Simulation summary

formula & symmetry & system & experiment & functional & result \\
\hline
triclinic GaSe2 & P1, #1 & +1.6% uniaxial strain along [100] & - & HSE06 & lattice constant a 3.948 Å; lattice constant b 6.336 Å; lattice constant c 7.205 Å; density 4.661 g/cm³; mean distance to the nearest neighbour 2.368 Å; shortest distance from Se to its first shell of neighbours 2.326 Å \\
triclinic C12H12N2Te2 & P-1, #2 & at 1 GPa & - & HSE06+D3 & lattice constant a 6.595 Å; lattice constant b 7.446 Å; lattice constant c 7.524 Å; density 2.422 g/cm³; mean distance to the nearest neighbour 1.215 Å; shortest distance from C to its first shell of neighbours 1.081 Å \\
trigonal Ga4AlBAs6 & P3m1, #156 & +2% biaxial strain in the (11-20) plane & - & HSE06 & lattice constant a 3.964 Å; lattice constant c 19.66 Å; density 4.829 g/cm³; mean distance to the nearest neighbour 2.368 Å; shortest distance from Ga to its first shell of neighbours 2.433 Å; longest distance from Ga to its first shell of neighbours 2.499 Å \\
tetragonal Rh3IrAl4 & P4/mmm, #123 & at 10 GPa & - & r²SCAN & lattice constant a 2.939 Å; lattice constant c 11.78 Å; density 9.935 g/cm³; mean distance to the nearest neighbour 2.543 Å; shortest distance from Rh to its first shell of neighbours 2.539 Å; longest distance from Rh to its first shell of neighbours 2.545 Å \\
orthorhombic C2N2Se3 & Pnma, #62 & at 1 GPa & C2N2Se3 (Pnma): a = 10.054, b = 13.332, c = 4.454 Å (125 K, diffraction, on the paper's own axes) & r2SCAN+D3(BJ) & lattice constant a 9.748 Å; lattice constant b 13.13 Å; lattice constant c 4.321 Å; density 3.470 g/cm³; mean distance to the nearest neighbour 1.523 Å; shortest distance from Se to its first shell of neighbours 1.831 Å \\
orthorhombic BaTiBi2 & Cmcm, #63 & - & - & r²SCAN & lattice constant a 4.983 Å; lattice constant b 19.36 Å; lattice constant c 5.629 Å; density 7.379 g/cm³; mean distance to the nearest neighbour 2.967 Å \\
monoclinic C8H6N2S6 & P21/c, #14 & - & a = 4.046, b = 9.986, c = 14.858 Å (single crystal, 150 K, single-crystal X-ray diffraction, on the paper's own axes) & HSE06+D3 & lattice constant a 4.214 Å; lattice constant b 9.997 Å; lattice constant c 14.88 Å; density 1.716 g/cm³; mean distance to the nearest neighbour 1.347 Å; β of the conventional cell 94.99 ° \\
rhombohedral PbSnSTe & R3m, #160 & - & - & r²SCAN & lattice constant a 4.365 Å; lattice constant c 42.66 Å; density 6.874 g/cm³; mean distance to the nearest neighbour 3.051 Å \\